{"compound": "C54 titanium digermanide", "space_group": "Fddd, #70", "system": "+1% biaxial strain in the (001) plane", "method": "DFT-r2SCAN", "remark": "without LO-TO splitting", "ω_max(Γ) [1/cm]": 311}
{"compound": "ordered Sr0.5Ca0.5Sc2O4", "space_group": "F-43m, #216", "system": "+0.75% biaxial strain in the (110) plane", "method": "rigid-ion Morse (force field)", "lowest Γ-point phonon frequency excluding acoustic modes (imaginary reported as negative) [1/cm]": 147.6}
{"compound": "trigonal barium disilicide", "space_group": "P-3m1, #164", "method": "DFT-HSE06", "remark": "without LO-TO splitting", "ω_max(Γ) [1/cm]": 411, "observed": "BaSi2 (orthorhombic, Pnma): highest zone-centre phonon = 486 cm⁻¹ (film, Raman microscopy)"}
{"compound": "HfTiSe4", "space_group": "C2/m", "method": "rVV10", "volume [Å³ per atom]": 24.2}